DFT results

## AsGeSe [C2/m], 2D sheet, number of layers: 1
HISS results
calculated min. direct gap: 1.840 eV

## AlPt2 [I4/mmm], neutral vacant Al site (Va(Al)), 27-atom host supercell
r2SCAN results
average outward displacement of the defect's nearest neighbors: -0.038 Å
max. displacement of host atoms: 0.146 Å

## BaCaMg [I4mm], neutral vacant Mg site (Va(Mg)), 27-atom supercell, referenced to the pure elements
PBEsol results
formation energy E_f: 0.69 eV

## Sc2Au2Zn3, (100) film, about 9 Å thick (on the ordered crystal's own axes), with Cu for the outermost Au
HSE06 results
work function: 3.55 eV

## NiCl2 [P63mc]
rVV10 results
calculated largest energy gap near the Fermi level: 1.058 eV
calculated energy of the lowest unoccupied state relative to the highest occupied state: 1.058 eV
lab value: NiCl2 (R-3m): band gap = 4.7 eV (single crystal, 100 K, photoconductivity)

## Hf6N2TiZr [Fm-3m]
HISS results
incompressibility: 157 GPa

## Ir2Ru3 [P-6m2]
r2SCAN+SOC results
density of states within about 0.4 eV of the Fermi energy: 0.873 states/eV per atom

## Mg4RbSb3 [P4/mmm], neutral vacant Sb site (Va(Sb)) (4-fold site), 32-atom host supercell
r2SCAN results
calculated energy of the lowest unoccupied state relative to the highest occupied state: 0.000 eV

## SrCo4O8 [R-3m], neutral Co vacancy (site 2 of 2), 26-atom cell
r2SCAN results
average outward displacement of the defect's nearest neighbors: 0.133 Å
max. displacement of host atoms: 0.181 Å

## B2Ta3 [P4/mbm], Nb substitutional on Ta (Nb(Ta)) (12-fold site), 1 of 24 replaced
r2SCAN results
density of states within about 0.4 eV of the Fermi energy: 0.263 states/eV per atom

## BClCuH4O4 [P4/n], neutral Cl on the Cu site (Cl(Cu)), 44-atom host supercell
PBEsol+U results
calculated largest energy gap near the Fermi level: 1.653 eV

## La2ScZn [P4mm], (110) surface, 7.5 Å thick
r2SCAN+SOC results
density of states within about 0.2 eV of the Fermi energy: 1.158 states/eV per atom